## B1 aluminum nitride(001) slab, 8.1 Å thin film
HSE06 results
calculated band gap: 4.31 eV
expt.: bulk AlN (P63mc): band gap = 6.28 eV

## mercury magnesium zinc selenide (HgMgZnSe3) (P1)
HSE06@PBE results
calculated band gap: 1.67 eV

## Ti2AlC MAX phase(11-20) slab, 7.7 Å thin film
r2SCAN results
calculated band gap: 0.00 eV
expt.: bulk Ti2AlC (MAX phase, P63/mmc): band gap = 0 eV (a metal, no gap)

## NiAs-type titanium monosulfide(10-10) slab, 5.5 Å thin film
PBEsol results
calculated band gap: 0.00 eV

## zirconium tin oxide (ZrSnO4) (I4_1/amd)
PBE0@PBE results
calculated band gap: 4.89 eV

## GeSiO4 (P21/c), (010) surface, 4.4 Å film
HSE06@PBE results
calculated band gap: 4.81 eV

## mercury zinc selenide (HgZn2Se3) (Imm2), (100) surface plane, 8.2 Å thin film
HSE06@PBE results
calculated band gap: 2.22 eV

## Cu2GeSe3 (Cc), (010) surface, 6.0 Å film
r2SCAN results
calculated band gap: 0.00 eV
expt.: bulk Cu2GeSe3 (Cc): band gap = 0.81 eV (300 K, optical absorption edge)

## NbCr2Ga (Ama2)
vdW-DF results
calculated band gap: 0.00 eV

## Os (P63/mmc), (10-10) surface, 11.8 Å film
r2SCAN results
calculated band gap: 0.00 eV
expt.: bulk Os (P63/mmc): band gap = 0 eV (a metal, no gap)

## LaLuO3 (P3m1), (11-20) surface, 3.8 Å film
PBE0@PBE results
calculated band gap: 5.18 eV
expt.: bulk LaLuO3 (perovskite, Pnma): optical gap = 5.6 eV

## lithium metagermanate(100) slab (Cmc2_1), 14.4 Å thin film
PBE+D3 results
calculated band gap: 3.75 eV
expt.: bulk Li2GeO3 (Cmc21): optical gap = 6.0 eV

## cesium mercury oxide (Cs2HgO2) (I4/mmm)
LDA results
calculated band gap: 1.97 eV

## H5As2PO10 (P-1)
PBE0@PBE results
calculated band gap: 6.71 eV

## bismuth oxyselenide(101) slab (I4/mmm), 11.1 Å thin film
LDA results
calculated band gap: 1.22 eV

## ordered Si0.75Ge0.25O2 (Immm)
LDA results
calculated band gap: 4.05 eV